Simulation summary

Compound; Symmetry; System; Functional; Mean atomic volume [A^3/atom]; experimental value
scandium thallium selenide (ScTlSe2); R-3m, no. 166; -; PET-OMat-S (machine-learned potential); 27; -
Bi2Sb4SeTe8; Cm, no. 8; +1.5% biaxial strain in the (100) plane; r²SCAN+D3(BJ); 33; -
yttrium aluminum nitride (YAlN2); P4/mmm, no. 123; -; PET-MAD-S 1.6+D3(BJ) (machine-learned potential); 12; -
YMnBi2 intermetallic; I4/mmm, no. 139; +4.5% biaxial strain in the (100) plane; GGA-PBE; 27; -
brucite-type CoH2O2; -; -1% biaxial strain in the (0001) plane; r²SCAN+rVV10; 8; -
GeSi3Ti2V2; Pm, no. 6; -1% uniaxial strain along [010]; GGA-PBE; 14; -
PtCuNi intermetallic; F-43m, no. 216; -; GGA-PBEsol; 14; -
palladium rhenium sulfide (PdReS4); Imma, no. 74; -; r²SCAN+rVV10; 19; -
AlAs2Ga2Sb; I-4m2, no. 119; -0.5% biaxial strain in the (001) plane; GGA-PBEsol; 25; -
TiMoCoAl intermetallic; Pmmm, no. 47; +3% biaxial strain in the (010) plane; r²SCAN+rVV10; 14; -
indium aluminum antimonide (InAlSb2); P3m1, no. 156; -; PET-OMAD-S (machine-learned potential); 32; -
potassium lutetium tin oxide (KLuSn2O6); P4/mmm, no. 123; -; MACE-MPA-0 (machine-learned potential); 13; -
O3-CrKS2; -; -; SevenNet-0 (machine-learned potential); 21; volume 19.99 Å³/atom (diffraction)
O6PbSrTiZr; Pmm2, no. 25; -1.5% uniaxial strain along [001]; GGA-PBE; 14; -
O2SSc2; P63/mmc, no. 194; +1% uniaxial strain along [1-100]; GGA-PBEsol; 13; unstrained O2SSc2 (P63/mmc): volume 13.43 Å³/atom (diffraction)
indium aluminum oxide (InAlO3); Cm, no. 8; -2% biaxial strain in the (001) plane; GGA-PBEsol; 11; -
rhenium molybdenum tungsten sulfide (ReMoWS9); P3m1, no. 156; -; rSCAN; 27; -
GeSi; P21/m, no. 11; -2.4% biaxial strain in the (001) plane; Tersoff (force field); 21; -
TiGeSi; Fdd2; +1.5% uniaxial strain along [010]; GGA-PBEsol; 15; -
willemite-II Si3N4; I-43d; -; MS2; 10; Si3N4 (P63/m): volume 10.39 Å³/atom (200 K, diffraction)
lead zirconium titanium oxide (Pb2ZrTiO6); P4mm, no. 99; +0.8% biaxial strain in the (001) plane; PET-OMAD-S+D3(BJ) (machine-learned potential); 13; -
antifluorite Li2Te; Fm-3m, no. 225; at 6 GPa; CHGNet 0.3.0 (machine-learned potential); 20; Li2Te (Fm-3m) at ambient pressure: volume 22.93 Å³/atom (diffraction)
Ge2Ni3PdSi2; Pm, no. 6; at 5 GPa; GGA-PBEsol; 13; -
hafnium zirconium nitride (HfZr2N3); P21/m, no. 11; +0.5% uniaxial strain along [100]; PET-OMat-S (machine-learned potential); 12; -